Computed values

Q: What does WC give for a sheet of SnO (+4% uniaxial strain in its plane, at right angles to a shortest lattice vector)?
A: The VBM depth below vacuum is 5.46 eV.

Q: What does PBEsol give for Ni2In-type barium dihydride?
A: The volumetric mass density is 4.697 g/cm³, the mean nearest-neighbor separation is 2.673 Å, the a-axis lattice constant is 4.407 Å, the unit-cell parameter c is 5.858 Å and the minimum distance from Ba to any other atom is 2.544 Å.
Experimentally, BaH2 (Pnma) has a density of 4.21 g/cm³ (298 K).

Task: estimate the r2SCAN+D3(BJ) result for Bi₈Se₉ (space group R-3m, rhombohedral) (fixed Bi₈Te₉ cell).
Answer: average DOS within approximately ±0.4 eV of the Fermi level 0.107 states/eV per atom

Task: estimate the PBE+D3(BJ) result for NbSeTe (space group P3m1, trigonal) (-3.6% (0001) biaxial strain).
Answer: out-of-plane strain ε_⊥ for the (0001) orientation 3.296 %

Task: estimate the r2SCAN+D3(BJ) result for In2Ga2Se3Te (space group P3m1) (-0.8% biaxial strain in the (0001) plane).
Answer: strain energy 1.162 meV atom⁻¹ and mean in-plane stress (negative in compression) -0.785 GPa

Task: estimate the GLLB-SC result for ordered PbHf₀.₅Ti₀.₅O₃ (space group I4mm, tetragonal) (-1% (100) biaxial strain).
Answer: calculated minimum direct band gap 4.224 eV

Q: What does RPBE give for FeGa₂ (space group P4/mmm, tetragonal)?
A: The average DOS within approximately ±0.2 eV of the Fermi level is 0.544 states/eV per atom, the ⟨v_F⟩ is 3.817 10⁵ m/s, the spin polarization ratio near the Fermi energy is -17.15 % and the max. atomic spin moment m_s is 2.240 μB.

Task: estimate the GFN1-xTB (tight binding) result for PbSi₅C₆ (space group P3m1, trigonal).
Answer: calculated minimum direct band gap 2.459 eV

Q: What does PBEsol give for a 2D sheet of Hf₂ZrTaSe₈ (in-plane uniaxial ε = -0.5%, ⊥ shortest lattice translation)?
A: The WF is 5.06 eV.

Task: estimate the PBEsol result for Si₆Ge₃CSn₂ (space group P1, triclinic) (+2% (010) biaxial strain).
Answer: first-shell C bond distance (max.) 2.090 Å and out-of-plane strain ε_⊥ for the (010) orientation -1.470 %

Q: What does PBE give for a 2D sheet of BiSbTe₃ (remark: without LO-TO splitting)?
A: The highest phonon wavenumber at q = 0 (without LO–TO splitting) is 165 cm^-1.

Task: estimate the PBE result for YbReMnSb2 (space group P3m1) (+1.5% uniaxial strain along [0001]) (remark: 4f moments left out).
Answer: average DOS within approximately ±0.2 eV of the Fermi level 0.462 states/eV per atom, spin polarization ratio near the Fermi energy 50.56 %, max. atomic spin moment m_s 2.518 μB, strain energy 0.622 meV atom⁻¹ and uniaxial normal stress (compression negative) 0.806 GPa

Task: estimate the PBE+D3(BJ) result for ordered Ge₀.₂₅Si₀.₇₅O₂ (space group C2/m, monoclinic) (+3% (100) biaxial strain).
Answer: electron effective mass m* 0.37 m_0

Task: estimate the LDA result for AuAsTe₂ (space group P3m1, trigonal).
Answer: calculated bandgap 0.15 eV

Q: What does PET-MAD-S 1.6 (machine-learned potential) give for LaAlRu (space group Imma, orthorhombic) (+1.5% (001) biaxial strain)?
A: The strain energy is 4.406 meV atom⁻¹ and the mean in-plane stress (negative in compression) is 2.307 GPa.

Q: What does PBE give for ordered Zr₀.₅Ti₀.₅O₂ (space group I-4m2, tetragonal) (remark: without LO-TO splitting)?
A: The highest phonon wavenumber at q = 0 (without LO–TO splitting) is 635 cm^-1.
Measurements on Zr0.5Ti0.5O2 (alloy, Pbcn) find a highest zone-centre phonon of 799 cm⁻¹ (Raman spectroscopy).

Q: What does TPSS give for ordered LiTa₀.₅Nb₀.₅Se₃ (space group R3, rhombohedral) (remark: doubtful: it includes the strain energy of another functional's geometry)?
A: The E_form is -0.80 eV atom⁻¹.

Task: estimate the WC result for Fe₆Ga₂C (space group P4/mmm, tetragonal).
Answer: total magnetic moment per atom 1.14 μB/atom

Task: estimate the B3LYP result for In₂AlSb₃ (space group P3m1, trigonal).
Answer: calculated bandgap 1.30 eV

Q: What does PET-MAD-S 1.6 (machine-learned potential) give for Hf₃Ta₅Si₈ (space group Pm, monoclinic)?
A: The mean atomic volume is 15.6 Å^3/atom.

Q: What does PBEsol give for B1 yttrium mononitride?
A: The mean atomic volume is 14.3 Å^3/atom.
As measured, it has a volume of 14.50 Å³/atom (diffraction).

Q: What does PBE give for PtPdSn₂ (space group P-3m1, trigonal)?
A: The E_form is -0.54 eV atom⁻¹.

Task: estimate the PBEsol result for RuCoPtSi₆ (space group Cmcm, orthorhombic) (remark: doubtful: it includes the strain energy of another functional's geometry).
Answer: energy relative to the ordered I4mm structure -3.121 meV atom⁻¹

Task: estimate the PBE result for Tm₂Ni₃Al₉ (space group Cmcm, orthorhombic).
Answer: a-axis lattice constant 12.79 Å, lattice constant b 7.478 Å and unit-cell parameter c 9.220 Å